Simulation summary

LAK gives Ta3VO10 in Pm a hole eff. mass (directional harmonic avg.) of 3.042 m0.
PBEsol gives Hf3Ge2 in P4/mbm, No. 127 (biaxially strained by -3% in the (110) plane, cell otherwise fixed) a D(E) averaged from about 0.2 eV below to about 0.2 eV above EF of 0.645 states/eV per atom, a strain energy of 37.00 meV per atom and a direction-averaged in-plane stress σip (positive for tension) of -11.52 GPa.
PBEsol predicts that SnSi7 in Amm2, No. 38 ((001) biaxial strain, ε = +2%) (remark: doubtful: differences from other cells or methods may come from unequal k-meshes, smearings or other settings) has a lowest optical phonon frequency at Γ (imaginary shown as negative) of 58.41 cm⁻¹.
PET-OMat-S (machine-learned potential) predicts that AgFeP in P-62m (remark: without LO-TO splitting) has a highest phonon wavenumber at q = 0 (without LO–TO splitting) of 306 cm⁻¹.
PET-OMat-S (machine-learned potential) gives MgSiSb2 in P3m1 (remark: without LO-TO splitting) a highest phonon wavenumber at q = 0 (without LO–TO splitting) of 326 cm⁻¹.
PBE+D3(BJ) predicts that CuAg3I4 in R-3m, No. 166 (remark: doubtful: it includes the strain energy of another functional's geometry) has an E_form of -0.3 eV atom⁻¹.
AM05 gives Mg2SiGeO6 in R3, No. 146 an E_form of -2.4 eV atom⁻¹.
PBE+D3(BJ) predicts that RbLaS2 in R-3m (-1.6% uniaxial strain along [0001]) has a hole eff. mass (directional harmonic avg.) of 0.695 m0, a strain energy of 1.244 meV per atom and a uniaxial stress (+ tensile, − compressive) of -0.821 GPa.
RPBE gives D03 GaFe3 (using the Fe3Al cell parameters) a D(E) averaged from about 0.2 eV below to about 0.2 eV above EF of 1.029 states/eV per atom, a mean magnitude of the group velocity on the Fermi surface of 2.588 10⁵ m/s, a DOS spin polarization near EF of -49.87 % and a largest local magnetic moment (spin contribution) of 2.432 Bohr magnetons. Experimentally, unstrained GaFe3 (Fm-3m) has an ordered moment of 1.7 μB (for Fe).
PET-OMAD-S (machine-learned potential) predicts that ZrSi4CGe4 in R3m, No. 160 (at 3 gigapascals) has an atomic volume of 18 Å^3/atom.
r2SCAN gives YScV2Si4S4 in I4mm (+2.4% biaxial strain in the (001) plane, other dimensions held) (remark: doubtful) a strain energy of 15.49 meV per atom.
PBEsol gives NbTaO5 in P2/m, No. 10 ((001) biaxial strain, ε = -1.2%) (remark: doubtful) an average electron effective mass of 0.72 m0.
PBEsol gives AlInCu2O4 in P-3m1, No. 164 (biaxially strained by +1.6% in the (0001) plane, cell otherwise fixed) a calculated electronic band gap of 0.6 eV.
LDA gives HfZrPb2O6 in R3m, No. 160 (+1.6% strain applied along the [0001] axis) a calculated Eg (direct) of 2.880 eV.
PET-OMAD-S (machine-learned potential) gives GaB2N3 in Imm2, No. 44 ((001) biaxial strain, ε = -1.6%) a strain energy of 6.829 meV per atom and a direction-averaged in-plane stress σip (positive for tension) of -9.471 GPa.
PBE gives Al2Ga3InN6 in Cm, No. 8 ((001) biaxial strain, ε = -0.5%) a d_max from In to its first coordination shell of 2.152 Å and a perpendicular strain ε⊥ along the (001) normal of 0.365 %.
RPBE gives GaNi6Si2 in P-62m, No. 189 a calculated electronic band gap of 0.0 eV.
SevenNet-l3i5 (machine-learned potential) gives Ga4P3Sb in Amm2, No. 38 (remark: without LO-TO splitting) a highest phonon wavenumber at q = 0 (without LO–TO splitting) of 326 cm⁻¹.
MACE-MPA-0 (machine-learned potential) predicts that Ag3SbO3 in R3c, No. 161 has an E_form of -0.6 eV atom⁻¹.
r2SCAN gives GeSi7C8 in R3m, No. 160 ((0001) biaxial strain, ε = +0.8%) a hole eff. mass (directional harmonic avg.) of 0.606 m0, a strain energy of 2.510 meV per atom and a direction-averaged in-plane stress σip (positive for tension) of 4.695 GPa.
r2SCAN gives PbAl2ZrO6 in P4/mmm (at 12 GPa) a calculated Eg (direct) of 3.163 eV.
optB88-vdW gives VReS4 in P-3m1 a net magnetization of 0.1 μB per atom.
PBEsol gives SnIn6Au2 in P-3m1, No. 164 (17% unlike-species pairs, P-3m1 ordering) an atomic volume of 25 Å^3/atom.
EAM (force field) predicts that PdCo3Fe4 in Im-3m, No. 229 has an atomic volume of 12 Å^3/atom.
SevenNet-0 (machine-learned potential) predicts that Pt9FeMn2 in P4/mmm, No. 123 has a B0 of 225 GPa.
PBEsol predicts that a 2D slab of manganese(III) chloride has a net magnetization of 1.0 μB per atom.
LAK predicts that GaGe2SbTe5 in P3m1 has a D(E) averaged from about 0.2 eV below to about 0.2 eV above EF of 0.232 states/eV per atom.
PBE gives InB5N4As2 in Cm (remark: doubtful: the cell's symmetry or starting geometry may have kept it from a lower structure) a D(E) averaged from about 0.4 eV below to about 0.4 eV above EF of 0.088 states/eV per atom.
PBE+D3 predicts that B1 strontium sulfide ((110) biaxial strain, ε = +1.2%) has an atomic volume of 28 Å^3/atom. As measured, unstrained SrS (Fm-3m) has a volume of 27.26 Å³/atom (diffraction).
PBE predicts that HfZrO4 in Pc has an atomic volume of 11 Å^3/atom.
EAM (force field) predicts that Cu3Au-type Au3Pd (+1.5% strain applied along the [001] axis) (remark: without LO-TO splitting) has a highest phonon wavenumber at q = 0 (without LO–TO splitting) of 146 cm⁻¹.
PBE gives Co3Ti3Ge2Si in P-6, No. 174 ((10-10) biaxial strain, ε = -1.5%) an atomic volume of 13 Å^3/atom.